Simulation summary

Q: What does GW (G₀W₀@PBE) give for 2H-WSSe (P63mc) (remark: doubtful)?
A: The calculated band gap is 1.12 eV.
When WSSe (P3m1) is measured, the optical gap is 1.9 eV (film, 1 layer, 0 K, photoluminescence).

Task: estimate the PBE result for Pd₆GeSi₂ (P-6) (-1.5% uniaxial deformation along [0001]).
Answer: volume 14.7 Å³ per atom

Q: What does PBEsol give for the Mn-Fe-Co compound MnFe₂Co₂ (Fmmm)?
A: The energy of formation is 0.07 eV per atom.

Q: What does SCAN give for BaPbCl6 (R-3m) (remark: doubtful: it includes the strain energy of another functional's geometry)?
A: The energy of formation is -1.54 eV per atom.

Q: What does HSE06 give for Ba₂ZrTiO₆ (barium zirconium titanium oxide) (Amm2) (+1% uniaxial deformation along [100])?
A: The calculated smallest direct gap is 4.612 eV.

Q: What does HSE06 give for Sc₂InGaO₆ (scandium indium gallium oxide) (Cm) (+1.5% uniaxial deformation along [010])?
A: The calculated smallest direct gap is 4.600 eV.

Q: What does r²SCAN give for Pt₃CoGeSi₃ (Pm) (-1.5% (001) biaxial strain, out-of-plane dimension fixed)?
A: The density of states within about 0.2 eV of the Fermi level is 0.262 states/eV per atom, the energy relative to the unstrained cell is 9.593 meV/atom and the mean in-plane stress, positive in tension is -7.223 GPa.

Task: estimate the PBEsol result for CdZn₂S₃ (cadmium zinc sulfide) (P3m1).
Answer: energy of formation -0.72 eV per atom

Task: estimate the r²SCAN result for NaTl₂FeF₆ (sodium thallium iron fluoride) (Fm-3m).
Answer: largest spin moment on one atom 4.280 μB

Q: What does r2SCAN+D3(BJ)-ATM give for CsCl-type ThBi (keeping the ThSb lattice)?
A: The density of states within about 0.2 eV of the Fermi level is 0.933 states/eV per atom and the mean Fermi velocity is 4.210 10⁵ m/s.

Task: estimate the MACE-MPA-0 (machine-learned potential) result for InGaAsSb (R3m).
Answer: lowest optical phonon at the zone centre (negative if imaginary) 43.85 cm⁻¹

Q: What does EAM (force field) give for the Fe-Pt-Pd-Ni compound FePtPdNi (R3m) (+2% (10-10) biaxial strain, out-of-plane dimension fixed)?
A: The energy relative to the unstrained cell is 11.82 meV/atom and the mean in-plane stress, positive in tension is 6.773 GPa.